Computed values

| formula | symmetry | system | functional | calculated energy gap [eV] | observed |
|---|---|---|---|---|---|
| tetragonal scheelite LuNbO4 | - | +1% isotropic strain within the (001) plane | r2SCAN+D3(BJ)-ATM | 4.18 | - |
| MgTe | F-43m | +0.8% biaxial strain in the (001) plane | HSE06 hybrid DFT | 3.20 | unstrained MgTe (F-43m): band gap = 3.6 eV |
| Ba2Bi2O5 | #14 | - | HSE06 hybrid DFT | 3.10 | - |
| Sc2Te | #139 | +3% biaxial strain parallel to (001), zero out-of-plane strain | HISS | 0.00 | - |
| B19 MoIr | #51 | +2% isotropic strain within the (001) plane | vdW-DF2 | 0.00 | unstrained MoIr (Pmma): band gap = 0 eV (a metal, no gap) |
| SnPb3S3Se | #160 | - | HISS | 0.63 | - |
| corundum-type Ga2O3 | - | under uniaxial strain of +4.5% in the [1-100] direction | RS-DDH | 5.01 | unstrained Ga2O3 (α, corundum, R-3c): band gap = 5.1 eV |
| BaSrTe2 | #123 | at 2 GPa | DFT-LDA | 1.40 | - |
| SbSeBr | #186 | at the lattice parameters of SbSeCl | PBEsol+D3 | 0.81 | unstrained SbSeBr (SbSI type, Pnma): band gap = 1.84 eV |
| Nb3V2Cr | #65 | +1.2% isotropic strain within the (001) plane | HSE06 hybrid DFT | 0.00 | - |
| In3GaSe2S2 | R3m | - | r2SCAN+D3(BJ) | 1.11 | - |
| VCu2 | #71 | - | DFT (PBEsol) | 0.00 | - |
| InGa2Al2As5 | #8 | - | evGW@r2SCAN | 1.88 | - |
| Na3AgCl3Br | Pm-3m | - | DFT (PBEsol) | 1.59 | - |
| elpasolite Na2LiAlH6 | - | - | r2SCAN meta-GGA | 3.37 | - |
| InGa2Al3As6 | #156 | at the lattice parameters of InGa2Al3P6 | HSE06 hybrid DFT | 1.53 | - |